Computed values

NbNi2LiO6 (space group R3, no. 146) / DFT (r2SCAN) / computed smallest direct gap: 1.29 eV
Au4Mg5Sc (space group R-3m, no. 166), no spin / DFT (r2SCAN) / mass density: 8.55 g/cc / atomization energy per atom: 3.23 eV per atom / Fermi-level density of states: 0.37 per eV per atom
Fe2Li3O5 (space group C2, no. 5) / r2SCAN+U / ΔH_f: -1.87 eV per atom
InAg3Tl2Te4 (space group P42/mcm, no. 132) / r2SCAN+rVV10 / cell volume per atom: 29.2 Å³/atom
Mn3O(CN2)2 (space group R-3m) / DFT (r2SCAN) / mass density: 3.91 g/cc / formation energy with respect to competing phases: 25 meV atom⁻¹ / atomization energy per atom: 5.31 eV per atom
SBr5PO (space group P21/m, no. 11) / r2SCAN+D4 / computed E_gap: 1.31 eV
SiB2O5 (space group Pnn2, no. 34), no spin / DFT (PBE) / cell volume per atom: 15.5 Å³/atom
GeAs (space group C2, no. 5) / r2SCAN+D4 / cell volume per atom: 23.2 Å³/atom
CrMn2I4Br3 (space group R-3m, no. 166) / r2SCAN+rVV10 / mass density: 4.67 g/cc / formation energy with respect to competing phases: 206 meV atom⁻¹ / atomization energy per atom: 2.82 eV per atom
ZrHfSiO6 (space group C2/c, no. 15) / DFT (PBE) / cell volume per atom: 12.1 Å³/atom
FeRb3F6 (space group Fm-3m, no. 225) / r2SCAN+U (remark: the magnetic order is undecided) / total magnetic moment per atom: 0.50 μB per atom
NiMn3Ta2 (space group P4/mmm, no. 123) / DFT (r2SCAN) / magnetization μ_0M (r2SCAN): 0.63 T
TcMoF6 (space group P4/mmm, no. 123) / r2SCAN+U / mass density: 3.79 g/cc
Bi2O3 (space group P21/m, no. 11) / r2SCAN+rVV10 / mass density: 9.70 g/cc / atomization energy per atom: 4.03 eV per atom [lab value: Bi2O3 (P21/c): cohesive energy 1735.6 kJ/mol (298.15 K, enthalpy of atomisation at 298 K); Bi2O3 (bismite, P21/c): density 9 g/cm³]
Bi2GaNaRb2 (space group Ibam, no. 72) / hybrid DFT (HSE06) / computed E_gap: 0.71 eV
CdLaPO (space group R-3m, no. 166) / hybrid DFT (HSE06) / cell volume per atom: 20.3 Å³/atom
KNa(N3)2 (space group P2/m) / PBE0 / total magnetic moment per atom: 0.00 μB per atom
Mn2SiO5 (space group C2/c, no. 15) / r2SCAN+U / mass density: 4.34 g/cc
MnNi3C (space group Pm-3m) / DFT (PBE) / cell volume per atom: 10.9 Å³/atom
CuCs2Sb (space group Cmcm, no. 63) / HSEsol / ΔH_f: -0.27 eV per atom
SrSeO4 (space group I41/a, no. 88) / DFT (PBE) / cell volume per atom: 14.5 Å³/atom [lab value: SrSeO4 (P21/c): volume 14.52 Å³/atom (diffraction)]
TaTiZrB6 (space group P6mm, no. 183) / DFT (r2SCAN) / total magnetic moment per atom: 0.00 μB per atom
LiMgAlF6 (space group R3) / DFT (r2SCAN) / rigidity modulus: 51.9 GPa / tensile modulus: 125 GPa
rock-salt MnO (space group Fm-3m), double counting: following, kelvin: 600 / PBEsol+DMFT at 600 K, paramagnetic / paramagnetic DFT+DMFT gap: 3.0 eV / largest screened local moment along one axis from paramagnetic DMFT: 4.8 μB / maximum instantaneous local moment along a single axis (DMFT): 4.86 μB [lab value: MnO (Fm-3m): band gap 3.7 eV]